{"compound": "AsCr4LiO8", "space_group": "I-4m2", "method": "DFT (PBEsol)", "maximum site-projected spin moment [μB]": 2.247}
{"compound": "indium metal", "space_group": "Im-3m", "experimental value": "In (I4/mmm): volume = 25.49 Å³/atom (diffraction)", "method": "DFT (r2SCAN)", "atomic volume [Å3/atom]": 26.6}
{"compound": "Al2As3Ga4P3", "space_group": "Cm", "method": "DFT (PBE)", "calculated Eg (direct) [eV]": 0.976}
{"compound": "MoN2V", "space_group": "P-6m2", "system": "+0.5% uniaxial strain parallel to [11-20]", "method": "DFT (PBE)", "c lattice constant [angstrom]": 5.470, "crystallographic density Dx [g/cm3]": 7.670, "average nearest-neighbor distance [angstrom]": 2.112, "shortest N–neighbor distance in the first coordination shell [angstrom]": 2.098, "maximum first-shell N–neighbour separation r_max [angstrom]": 2.160, "average strain perpendicular to the loading direction [%]": -0.097}
{"compound": "NiPdSi", "space_group": "P3m1", "method": "MACE-MPA-0 (machine-learned potential)", "C44 [GPa]": 49.21, "ν_VRH": 0.370, "isotropic aggregate VP [km/s]": 4.958, "aggregate shear-wave velocity VS [km/s]": 2.252, "elastic Debye temperature θD [K]": 317.5}
{"compound": "FeCoPt", "space_group": "Imm2", "method": "DFT (PBE)", "average DOS within approximately ±0.2 eV of the Fermi level [states/eV per atom]": 1.087, "mean carrier speed at the Fermi energy [10⁵ m/s]": 2.761, "near-EF spin polarization [%]": -64.40, "maximum site-projected spin moment [μB]": 2.713}
{"compound": "Bi4Pt", "space_group": "P4/nbm", "system": "+1.8% [110]/[001] shear strain", "method": "WC", "remark": "doubtful", "density of states at the Fermi level [states/eV per atom]": 0.464}
{"compound": "AlCo4Ni2Pt", "space_group": "R-3m", "method": "DFT (PBEsol)", "ΔHf [eV/atom]": -0.03}
{"compound": "Fe2O3S3Y2", "space_group": "P-4m2", "method": "DFT (PBEsol)", "crystallographic density Dx [g/cm3]": 4.850, "average nearest-neighbor distance [angstrom]": 2.133, "lattice parameter a [angstrom]": 3.625, "c lattice constant [angstrom]": 11.30, "avg. NN distance at the Fe site (5 neighbors) [angstrom]": 2.017}
{"compound": "S7SeSn4", "space_group": "P3m1", "system": "+4.5% axial strain along [0001] at fixed cross-section", "method": "PBEsol+D3(BJ)", "hole conductivity effective mass (directional harmonic mean) [mₑ]": 0.515}
{"compound": "Br3I3Sc2", "space_group": "R3", "method": "SevenNet-0+D3(BJ) (machine-learned potential)", "C44 [GPa]": 3.16, "ν_VRH": 0.261}
{"compound": "AuFe3", "space_group": "Pm-3m", "method": "MACE-MPA-0 (machine-learned potential)", "atomic volume [Å3/atom]": 13.5}
{"compound": "Cs2HfWCl6", "space_group": "P-3m1", "method": "DFT (PBEsol)", "calculated Eg (direct) [eV]": 0.622}
{"compound": "Al2AsGaSb2", "space_group": "P3m1", "method": "DFT (r2SCAN)", "remark": "without LO-TO splitting", "highest Γ-point phonon frequency [cm⁻¹]": 358}
{"compound": "AlC2Ti", "space_group": "P4/mmm", "method": "DFT (PBEsol)", "remark": "without LO-TO splitting", "highest Γ-point phonon frequency [cm⁻¹]": 599}
{"compound": "In3Si2Y", "space_group": "P6/mmm", "method": "PET-OMat-S (machine-learned potential)", "ΔHf [eV/atom]": 0.17}
{"compound": "BiO2SSc", "space_group": "I4mm", "method": "revPBE", "atomic volume [Å3/atom]": 16.7}
{"compound": "Li8O6V", "space_group": "R-3", "system": "+2.25% (0001) biaxial strain", "method": "DFT (PBEsol)", "calculated bandgap energy [eV]": 0.00}
{"compound": "AlGaN2", "space_group": "P3m1", "system": "-2% (11-20) biaxial strain", "method": "HSE06@PBE", "calculated bandgap energy [eV]": 4.40}
{"compound": "Mo4SSeTe6", "space_group": "P3m1", "system": "+0.8% (0001) biaxial strain", "method": "rev-vdW-DF2", "E_strain [meV atom⁻¹]": 1.475, "half-trace of the in-plane stress tensor (compression negative) [GPa]": 1.281}
{"compound": "L21 FeNi2Si", "method": "MACE-MPA-0 (machine-learned potential)", "remark": "without LO-TO splitting", "highest Γ-point phonon frequency [cm⁻¹]": 258}
{"compound": "rock-salt barium monosulfide", "space_group": "Fm-3m", "experimental value": "volume = 32.58 Å³/atom (diffraction)", "method": "DFT (r2SCAN)", "atomic volume [Å3/atom]": 33.4}
{"compound": "Hf2KLaO6", "space_group": "I-42m", "method": "DFT (r2SCAN)", "remark": "doubtful", "electron band mass [mₑ]": 2.07}
{"compound": "AuCoCu2P2", "space_group": "Pmn21", "method": "DFT (PBE)", "atomic volume [Å3/atom]": 14.4}